| Formula | Symmetry | System | Theory | Mean atomic volume [Å³/atom] | measured |
|---|---|---|---|---|---|
| CaCl₆RbSb | P312 | - | r2SCAN meta-GGA | 34.1 | - |
| Cl₆Ge₂Sr | C2/m | - | rVV10 | 26.9 | - |
| CdMg₃Te₄ | P4̄3m | - | PET-MAD-S 1.6 (machine-learned potential) | 34.1 | - |
| AlB2-type zirconium boride | - | - | GGA-PBEsol | 10.1 | volume 10.18 Å³/atom (diffraction) |
| cubic Laves phase Cr₂Nb | - | [001] axis strained uniaxially by -0.8% | LAK | 14.3 | unstrained Cr2Nb (Fd-3m): volume 14.13 Å³/atom (diffraction) |
| C₆MoSi₄Ta | P3m1 | - | TM | 11.3 | - |
| Ca3Se2Te | P-3m1 | - | N12 | 27.2 | - |
| Br₂Ca₂O₂Zn | C2/m | - | r2SCAN meta-GGA | 19.5 | - |